With DD-RSH-CAM, we obtain for LiZrNO [P-6m2] a theoretical band gap of 3.28 eV.
With HSE06 hybrid DFT, we obtain for ordered Cd0.5Hg0.5Se [Cm] (+0.75% biaxial strain in the (001) plane) a theoretical band gap of 0.64 eV.
With GW (G0W0@HSE06), we obtain for Be4SO7 [F-43m] a theoretical band gap of 4.06 eV.
With TASK, we obtain for ordered In0.8Al0.2P0.2Sb0.8 [I-4m2] a theoretical band gap of 0.81 eV.
With GLLB-SC, we obtain for barium disulfide [Immm] (+2.4% biaxial strain in the (010) plane) a theoretical band gap of 2.29 eV. When BaS2 (C2/c) is measured, the band gap is 2.7 eV (film, 295 K, optical transmission).
With r2SCAN meta-GGA, we obtain for Y2TiNbGe2 [P-4m2] (on the lattice of Sc2TiNbGe2) a theoretical band gap of 0.00 eV.
Calculations on CuPt-ordered Ga0.5Al0.5As [R3m] (+0.75% biaxial strain in the (0001) plane) with HSE06 hybrid DFT yield a theoretical band gap of 1.58 eV.
Calculations on Al3GaN3As [Cm] with AM05 yield a theoretical band gap of 0.00 eV.
With HSEsol, we obtain for Ca3BN3 [P4/mmm] a theoretical band gap of 1.35 eV.
With WC, we obtain for ordered YSc0.5In0.5N2 [Pmmm] a theoretical band gap of 0.64 eV.
With HSE06 hybrid DFT, we obtain for SrCaN4 [C2] (+1% uniaxial strain along [010]) a theoretical band gap of 0.00 eV.
With HSE06 hybrid DFT, we obtain for TaIrGe [P-6m2] a theoretical band gap of 0.00 eV. In the lab, TaIrGe (cubic half-Heusler (LiAlSi-type), F-43m) shows a band gap of 1.64 eV (ceramic, 300 K, UV-vis diffuse reflectance).
With DSH, we obtain for BiAsS3 [Pmn21] a theoretical band gap of 1.71 eV.
With B3PW91, we obtain for Cs2CaCl2I2 [I4/mmm] (+1.5% uniaxial strain along [100]) a theoretical band gap of 5.78 eV.
Calculations on AuCd-type NbPt (+5.4% shear strain between [010] and [001]) with AM05 yield a theoretical band gap of 0.00 eV. As measured, unstrained NbPt (phase not stated) has a band gap of 0 eV (a metal, no gap).
With r2SCAN meta-GGA, we obtain for antiferrodistortive strontium titanate a theoretical band gap of 2.31 eV. In the lab, SrTiO3 (I4/mcm) shows a band gap of 3.26 eV (perovskite, single crystal, 3 K, optical absorption).
Calculations on AuInTe2 [I-42m] with r2SCAN meta-GGA yield a theoretical band gap of 1.39 eV.
Calculations on ZrTaB4 [Immm] with optB88-vdW yield a theoretical band gap of 0.00 eV.
Calculations on Sc4Se3SCl4 [Fmm2] with DD-RSH-CAM yield a theoretical band gap of 3.09 eV.
Calculations on Y5Ga [P4/mmm] with GGA-PBEsol yield a theoretical band gap of 0.00 eV.
Calculations on In3AlSe6 [R3] (-1.5% biaxial strain in the (0001) plane) with HSE06 hybrid DFT yield a theoretical band gap of 0.55 eV.
With GGA-PBEsol, we obtain for YAgSe2 [P3m1] a theoretical band gap of 1.51 eV.
Calculations on La6SbAs3Se2 [C2] (on the lattice of Y6SbAs3Se2) with r2SCAN meta-GGA yield a theoretical band gap of 0.00 eV.
Calculations on ordered Mg0.4Zn0.6S0.2Te0.8 [R3m] (+1.5% biaxial strain in the (11-20) plane) with r2SCAN meta-GGA yield a theoretical band gap of 1.59 eV.
With HSEsol, we obtain for Mg2InHf3Ir6 [Immm] a theoretical band gap of 0.00 eV.
With HSE03, we obtain for W2AlSi3 [P4mm] a theoretical band gap of 0.00 eV.
With BLYP, we obtain for Al3NP2 [P63mc] a theoretical band gap of 0.25 eV.
Calculations on LiO2Cl [C2/c] with r2SCAN meta-GGA yield a theoretical band gap of 2.85 eV.
Calculations on HfMo5Ga2 [P-4m2] (on the lattice of HfCr5Ga2) with HSE06 hybrid DFT yield a theoretical band gap of 0.00 eV.
Calculations on ordered In0.75Ga0.25 [Pm-3m] with HISS+SOC yield a theoretical band gap of 0.00 eV.
With HSE06 hybrid DFT, we obtain for CrHfAs2 [P-3m1] (+1% biaxial strain in the (0001) plane) a theoretical band gap of 0.00 eV.
With HISS+SOC, we obtain for Mg3Hg2ZnS6 [P3m1] (on the lattice of Cd3Hg2ZnS6) a theoretical band gap of 1.95 eV.